Within PBEsol, TiNbGeSi3 (space group #5) is found to have a heat of formation of -0.60 eV atom⁻¹.

perovskite YTiO3 was studied in MACE-MPA-0 (machine-learned potential), where its heat of formation equals -3.36 eV atom⁻¹.

Experiment gives In2O3 (Ia-3) a formation enthalpy of -925.8 kJ/mol (298 K, Kubaschewski thermochemical tables). Within LDA, Rh2O3(II)-type In2O3 (remark: doubtful: it includes the strain energy of another functional's geometry) is found to have a heat of formation of -1.91 eV atom⁻¹.

Within AM05, Y2Hf2ZrTi3 (space group #42) is found to have a heat of formation of 0.17 eV atom⁻¹.